Calculated properties

1. SnV5N6 (C2/m): PET-OMat-S (machine-learned potential) (remark: without LO-TO splitting) ω_max(Γ) 622 cm⁻¹
2. AlInPAs (P3m1), +4.5% uniaxial strain along [11-20]: PET-MAD-S 1.6 (machine-learned potential) (remark: without LO-TO splitting) ω_max(Γ) 374 cm⁻¹
3. AlGaP2 (P-4m2), on the lattice of GaAlAs2: LDA (remark: without LO-TO splitting) ω_max(Γ) 382 cm⁻¹
4. HgSr (Pm-3m): r²SCAN (remark: without LO-TO splitting) ω_max(Γ) 87 cm⁻¹
5. α-cristobalite silica, +6.75% shear strain between [001] and [100]: LDA (remark: without LO-TO splitting) ω_max(Γ) 1190 cm⁻¹; vs experimental value: unstrained SiO2 (P41212): highest zone-centre phonon = 1196 cm⁻¹ (powder, infrared spectroscopy)
6. Co3Ti3Ge2Si (P-6): SevenNet-0 (machine-learned potential) (remark: without LO-TO splitting) ω_max(Γ) 354 cm⁻¹
7. BeSrS4 (P21/c): PET-MAD-S 1.6 (machine-learned potential) (remark: doubtful: it relaxed to a cell whose proportions differ from the given one's by over 8%; without LO-TO splitting) ω_max(Γ) 484 cm⁻¹
8. zinc-blende GaSb (F-43m): GGA-PBE (remark: without LO-TO splitting) ω_max(Γ) 208 cm⁻¹; vs experimental value: highest zone-centre phonon = 226 cm⁻¹ (by Raman scattering, on a bulk sample)
9. Al3GaSb2As2 (Pm): PET-OMat-S (machine-learned potential) (remark: without LO-TO splitting) ω_max(Γ) 338 cm⁻¹
10. δ2-molybdenum mononitride: GGA-PBEsol (remark: without LO-TO splitting) ω_max(Γ) 589 cm⁻¹
11. HgMoTa2 (Fm-3m): PET-OMat-S (machine-learned potential) (remark: without LO-TO splitting) ω_max(Γ) 177 cm⁻¹
12. SnSi11 (Cm): GFN1-xTB (tight binding) (remark: without LO-TO splitting) ω_max(Γ) 460 cm⁻¹